Calculated properties

## In6NP5 (space group Pmm2, No. 25), tin incorporated on the indium sublattice (site 4 of 4), 1 in 12
hybrid DFT (HSE06) results
remark: doubtful: it includes the strain energy of another functional's geometry
ΔE_sub: 1.02 eV

## Hg3Cd2S3Se2 (space group Imm2, No. 44), arsenic incorporated on the selenium sublattice (site 2 of 2), 1 in 6
DFT (LDA) results
theoretical gap between the highest occupied and lowest unoccupied levels: 0.000 eV

## Ge7Si4C3 (space group Cm, No. 8)
GFN1-xTB (tight binding) results
mean density of states in a window of roughly ±0.4 eV centred on E_F: 0.137 states/eV per atom

## SnCdPb2Te4(11-20) (space group R3m, No. 160), 6.7 Å film
hybrid DFT (HSE06) results
ionisation energy: 4.91 eV

## Fe11Ge5 (space group Pm-3m, No. 221), neutral iron-on-germanium antisite (site 2 of 3), 32-atom cell
DFT (r2SCAN) results
average outward displacement of the defect's nearest neighbors: -0.040 Å
max. displacement of host atoms: 0.040 Å

## Al5Se8, (001) film, about 10 Å thick, with Te for the outermost Se
TM results
theoretical bandgap energy: 0.00 eV

## NiY2Si2(001) (space group C2/m, No. 12), 8.8 Å film
hybrid DFT (HSE06) results
mean density of states in a window of roughly ±0.2 eV centred on E_F: 0.247 states/eV per atom

## Ta5Nb2 (space group I4/mmm), (101) surface, 9.7 Å film
DFT (PBEsol) results
E_vac − E_F: 3.83 eV

## Ga2TeSe (space group C2/m, No. 12), ultrathin sheet, 2 layers
HSE06+D3(BJ) results
theoretical bandgap energy: 1.88 eV
measured: GaTe0.5Se0.5 (alloy, monoclinic, C2/m): band gap = 1.8 eV (nanostructure, photoluminescence)

## Al7Ag4Ca3 (space group P-1, No. 2), neutral oxygen in an interstitial position, 28-atom cell
DFT (r2SCAN) results
max. displacement of host atoms: 0.322 Å

## MgIn6Sn2 (space group P-3m1), (10-10) surface, 9.0 Å film
hybrid DFT (HSE06) results
remark: doubtful: it includes the strain energy of another functional's geometry
surface energy σ: 0.29 J/m2

## IrMgLi2 (space group P-43m, No. 215), manganese incorporated on the magnesium sublattice (next to 4 Ir, 4 Li and 6 Mg), 1 in 8
DFT (LDA) results
mean density of states in a window of roughly ±0.4 eV centred on E_F: 0.394 states/eV per atom
spin polarization near the Fermi level: 10.03 %
total magnetization of the cell: 3.754 Bohr magnetons
max. atomic spin moment m_s: 3.249 Bohr magnetons